{"compound": "Sr2Sc2Ag2TeSe5", "space_group": "Cm, #8", "method": "PBEsol", "formation energy per atom [eV per atom]": -1.35}
{"compound": "Ti4NbGa3", "space_group": "I4/mmm", "method": "PET-OMAD-S (machine-learned potential)", "formation energy per atom [eV per atom]": -0.41}
{"compound": "hafnium disilicide", "space_group": "P6222, #180", "method": "r2SCAN", "formation energy per atom [eV per atom]": -0.46}
{"compound": "La4AlGa3", "space_group": "C2/m, #12", "method": "LDA", "remark": "doubtful: it includes the strain energy of another functional's geometry", "formation energy per atom [eV per atom]": -0.54}
{"compound": "Ta3NbRu2", "space_group": "Amm2, #38", "method": "LDA", "formation energy per atom [eV per atom]": -0.25}
{"compound": "RuGa2", "space_group": "Fddd, #70", "method": "r2SCAN", "formation energy per atom [eV per atom]": -0.44, "measured": "formation enthalpy -123 kJ/mol (give or take 0.017, by direct synthesis calorimetry)"}
{"compound": "HfAgZn", "space_group": "P4/nmm", "method": "r2SCAN", "formation energy per atom [eV per atom]": -0.10}
{"compound": "Mg2Pd5Al", "space_group": "Pbam, #55", "method": "r²SCAN+SOC", "remark": "doubtful: it includes the strain energy of another functional's geometry", "formation energy per atom [eV per atom]": -0.76}
{"compound": "PbGa2O4", "space_group": "Fd-3m", "method": "HSE06", "formation energy per atom [eV per atom]": -1.54}
{"compound": "SrRhNiGa2", "space_group": "I-4m2, #119", "method": "OFR2", "remark": "doubtful: it includes the strain energy of another functional's geometry", "formation energy per atom [eV per atom]": -0.54}
{"compound": "Ca4Rh2Zn3", "space_group": "C2/m, #12", "method": "r2SCAN", "formation energy per atom [eV per atom]": -0.41}
{"compound": "LaIrRhAs2", "space_group": "P4/nmm, #129", "method": "HSE06", "remark": "doubtful: it includes the strain energy of another functional's geometry", "formation energy per atom [eV per atom]": -1.11}
{"compound": "Hf2ZrRu3Co3Al3", "space_group": "Imm2, #44", "method": "r2SCAN", "formation energy per atom [eV per atom]": -0.67}
{"compound": "MgCdHg2Te4", "space_group": "R3m", "method": "PBEsol", "formation energy per atom [eV per atom]": -0.37}
{"compound": "Nb2TaMo6", "space_group": "C2/m", "method": "HSE06", "remark": "doubtful: it includes the strain energy of another functional's geometry", "formation energy per atom [eV per atom]": -0.11}
{"compound": "Ge2SSe", "space_group": "P21/c, #14", "system": "2D sheet, 1 layer thick", "method": "HSE06", "remark": "doubtful: it includes the strain energy of another functional's geometry", "formation energy per atom [eV per atom]": -0.16}
{"compound": "fluorite calcium difluoride", "method": "PET-MAD-S 1.6 (machine-learned potential)", "formation energy per atom [eV per atom]": -4.27, "measured": "formation enthalpy -1228 kJ/mol (fluorite, 298.15 K)"}
{"compound": "Ti2CuAl", "space_group": "P21/m", "method": "r2SCAN", "formation energy per atom [eV per atom]": -0.22}
{"compound": "Ta2WMo8", "space_group": "C2/m, #12", "method": "r²SCAN+SOC", "remark": "doubtful: it includes the strain energy of another functional's geometry", "formation energy per atom [eV per atom]": -0.08}
{"compound": "Ca2OS", "space_group": "Pmmn", "method": "PBEsol", "formation energy per atom [eV per atom]": -2.56}
{"compound": "MnPd10", "space_group": "C2/m, #12", "method": "AM05", "remark": "doubtful: it includes the strain energy of another functional's geometry", "formation energy per atom [eV per atom]": -0.06}
{"compound": "CaPbSn2Te4", "space_group": "Imma, #74", "method": "LDA", "remark": "doubtful: it includes the strain energy of another functional's geometry", "formation energy per atom [eV per atom]": -0.65}
{"compound": "ZrPtSi2", "space_group": "Cmcm, #63", "method": "MACE-MPA-0 (machine-learned potential)", "formation energy per atom [eV per atom]": -0.82}
{"compound": "HfW3C4", "space_group": "C2/m, #12", "method": "PBEsol", "formation energy per atom [eV per atom]": -0.17}
{"compound": "LaPt2Ge", "space_group": "Cmcm, #63", "method": "r2SCAN", "formation energy per atom [eV per atom]": -1.09}
{"compound": "Ru2CuAl3", "space_group": "P4/mmm, #123", "method": "AM05", "remark": "doubtful: it includes the strain energy of another functional's geometry", "formation energy per atom [eV per atom]": -0.53}
{"compound": "Ru6Al4SiGe", "space_group": "C2/m, #12", "method": "r2SCAN", "formation energy per atom [eV per atom]": -0.69}
{"compound": "Au8Ag3Ga2", "space_group": "Cmmm, #65", "method": "PET-OMat-S (machine-learned potential)", "formation energy per atom [eV per atom]": -0.08}
{"compound": "In2AlN2P", "space_group": "Imm2, #44", "method": "PBEsol", "formation energy per atom [eV per atom]": -0.03}
{"compound": "Zr2TaGe6", "space_group": "C222, #21", "method": "PET-MAD-S 1.6 (machine-learned potential)", "formation energy per atom [eV per atom]": -0.42}
{"compound": "Au12In3Sb", "space_group": "Fmm2, #42", "method": "r2SCAN", "formation energy per atom [eV per atom]": -0.08}
{"compound": "BaPtZn", "space_group": "P-6m2, #187", "method": "MS1", "remark": "doubtful: it includes the strain energy of another functional's geometry", "formation energy per atom [eV per atom]": -0.62}